Compound	Space group	Case	Method	Remark	Result	observed
Pt2Bi3Te (platinum bismuth telluride)	#147	P_Te center, 1 in every 6 substituted	r²SCAN+SOC	doubtful	near-Fermi-level density of states (DOS, window half-width ≈ 0.4 eV) 0.466 states/eV per atom	-
As4 Cd1 Si2 Zn1	#5	-	GLLB-SC	-	directional harmonic mean hole mass ⟨1/m_h*⟩⁻¹ 0.206 m_0	-
Mg1 S2 Se2 Zn3	#6	-	DFT-HSE06	-	E_f -1.05 eV atom⁻¹	-
PtAu intermetallic	#65	(1 0 0) slab, 9.7 Å slab	DFT-r2SCAN	doubtful	near-Fermi-level density of states (DOS, window half-width ≈ 0.2 eV) 0.674 states/eV per atom	-
Hf3 S4 Se2	#157	-	LDA (VWN)	-	CBM effective mass 0.52 m_0	-
Cs2UI6 (cesium uranium iodide)	#225	-	PET-OMat-S (machine-learned potential)	-	polycrystalline Poisson's ratio ν (Hill average) 0.248; aggregate compressional wave velocity V_P 1.670 km s⁻¹; transverse wave speed c_T in a polycrystalline solid 0.967 km s⁻¹; Debye temperature from elastic constants 86.23 K	-
Ge1 O4 V1	#109	-	CHGNet 0.3.0 (machine-learned potential)	without LO-TO splitting	highest-frequency Γ mode without LO–TO splitting 704 cm⁻¹	-
Au3Cu5Sn8 intermetallic	#156	V_Au⁰ center (site 1 of 3), 48 atoms/cell	DFT-PBEsol	-	near-Fermi-level density of states (DOS, window half-width ≈ 0.4 eV) 0.353 states/eV per atom	-
Nb5Bi intermetallic	#65	-	DFT-HSE06	-	calculated band gap E_g 0.00 eV	-
La1 N2 O1 Ta1	#11	(0 1 0) slab, 5.8 Å slab	DFT-HSE06	-	electron affinity 1.54 eV	-
Be1 Sb2 Si1	#122	Ga_Si center, 1 in every 8 substituted	DFT-r2SCAN	-	lattice parameter a 5.811 Å; c-axis lattice parameter 11.72 Å; average of the 4 shortest interatomic distances from the doping site 2.629 Å; relative change in mean atomic volume 0.159 %	-
half-Heusler TiNiSb	-	(1 1 0) slab, 12.5 Å slab	HISS	-	work function φ 4.57 eV	-
Rb2KRhF6 (rubidium potassium rhodium fluoride)	#225	(1 1 0) slab, 6.3 Å slab	HISS	-	calculated band gap E_g 5.53 eV	-
Mg2PdZn5 intermetallic	#139	Mn_Mg center, 1 in every 8 substituted	MACE-MPA-0 (machine-learned potential)	-	energy of substitution 0.32 eV	-
La6Co2Pd intermetallic	#162	(11-20) slab, 13.9 Å slab	DFT-r2SCAN	-	surface energy per unit area 0.80 J/m²	-
I6 Li2 Te1	-	V_Li⁰ center in a sheet, 63 atoms/cell	DFT-HSE06	-	total spin moment m_s of the cell 1 μB; highest spin moment of any atom 0.091 μB	-
hexagonal HgO	-	Be_Hg center, 16.7% Be doping	DD-r²SCANH	-	calculated largest energy gap near the Fermi level 2.929 eV; calculated energy gap between occupied and unoccupied states 2.929 eV	undoped HgO (Pnma): band gap 2.19 eV (powder, photoconductivity)
ScVO4 (scandium vanadium oxide)	#13	(0 1 0) slab, 5.2 Å slab	DFT-HSE06	-	ionization energy 8.82 eV	-
W5Ag3 intermetallic	#71	-	EAM (force field)	doubtful: it relaxed to a cell whose proportions differ from the given one's by over 8%	min. optical phonon freq. at Γ (imag. as negative) 50.26 cm⁻¹	-
AuNiBi intermetallic	#216	V_Bi⁰ center, 24 atoms/cell	PBEsol+DMFT	-	max. long-lived d moment (PM state) 0.146 μB; maximum short-time (τ = 0) d-shell moment 0.976 μB	-
Fe2PtPd	P4/mmm	(110) surface, 7.6 Å film	HISS	doubtful: it includes the strain energy of another functional's geometry	surface energy per unit area 1.58 J/m²	-
CoCuAl3 intermetallic	#160	(11-20) slab, 5.5 Å slab	DFT-r2SCAN	-	near-Fermi-level density of states (DOS, window half-width ≈ 0.2 eV) 0.408 states/eV per atom; spin polarisation near the Fermi level -14.39 %; highest spin moment of any atom 1.900 μB	-
As1 Se3 Ti3	#176	(10-10) slab, 8.5 Å slab	r²SCAN+SOC	-	near-Fermi-level density of states (DOS, window half-width ≈ 0.2 eV) 0.466 states/eV per atom	-
S2 Sb6 Te7	#2	S_i⁰ center, 30-atom supercell, elemental reference states	SCAN+rVV10	doubtful: it includes the strain energy of another functional's geometry	E_f 0.33 eV	-